Simulation summary

compound & space group & measured & method & remark & formation energy per atom [eV/atom] \\
\hline
Y$_{2}$B$_{2}$O$_{4}$SeS & Cm, No. 8 & - & AM05 & - & -2.59 \\
ordered Cs$_{1.5}$Rb$_{0.5}$AuP & Pm, No. 6 & - & DFT (LDA) & - & -0.51 \\
Ga4P3Sb & I-42m & - & AM05 & - & -0.30 \\
Ga$_{2}$MgTe$_{4}$ & R-3m, No. 166 & - & optB86b-vdW & doubtful: it includes the strain energy of another functional's geometry & -0.43 \\
Cu$_{5}$Ta & Cmmm, No. 65 & - & DFT-PBEsol & - & 0.15 \\
AlGa$_{2}$Ta & I-4m2, No. 119 & - & SCAN+rVV10 & - & -0.32 \\
Ba2MgSe2Cl2 & I4/mmm & - & DFT-r2SCAN & - & -2.26 \\
Al$_{3}$CoSc$_{3}$Si$_{2}$ & P-62m, No. 189 & - & SCAN & doubtful: it includes the strain energy of another functional's geometry & -0.77 \\
ordered Mg$_{0.5}$Zn$_{0.5}$O & P-4m2, No. 115 & - & DFT (LDA) & - & -2.30 \\
ordered Ge$_{0.5}$Si$_{0.5}$O$_{2}$ & C222$_{1}$, No. 20 & - & DFT-r2SCAN & - & -2.37 \\
GePb$_{5}$C$_{2}$ & P3m1, No. 156 & - & DFT (LDA) & - & 0.82 \\
Hg3SeTe2 & Imm2 & - & MS2 & doubtful: it includes the strain energy of another functional's geometry & -0.16 \\
Cd4SSeTe2 & P3m1 & - & DFT (LDA) & - & -0.46 \\
RbTlGe2Cl6 & R3 & - & DFT-PBEsol & - & -1.14 \\
SnHfS$_{4}$ & C2/m, No. 12 & - & DFT-PBEsol & doubtful: it includes the strain energy of another functional's geometry & -0.96 \\
AlPt & P4/nmm, No. 129 & AlPt (P213): formation enthalpy -199.9 kJ/mol, or -1.036 eV/atom (quoted from the de Boer and Pretorius compilations) & DFT (LDA) & - & -0.98 \\
MgNa$_{2}$KH$_{5}$ & Immm, No. 71 & - & optB88-vdW & doubtful: it includes the strain energy of another functional's geometry & -0.33 \\
CGe$_{13}$ & I-4m2, No. 119 & - & DFT-r2SCAN & - & 0.20 \\
IrCdRbH$_{6}$ & F-43m, No. 216 & - & PET-MAD-S 1.6 (machine-learned potential) & - & -0.09 \\
ZnIrMo & P4mm, No. 99 & - & DFT-HSE06 & - & -0.23 \\
K2MgCdAs2 & P-4m2 & - & DFT-r2SCAN & - & -0.71 \\
BaZnO$_{2}$ (barium zincate) & Cmcm, No. 63 & - & DFT-PBEsol & - & -2.09 \\
Rb$_{5}$LiO$_{6}$ & Imm2, no. 44 & - & DFT-PBEsol & - & -1.12 \\
Rb$_{4}$HCl$_{2}$Br & P2/m, No. 10 & - & vdW-DF3-opt2 & doubtful: it includes the strain energy of another functional's geometry & -1.61 \\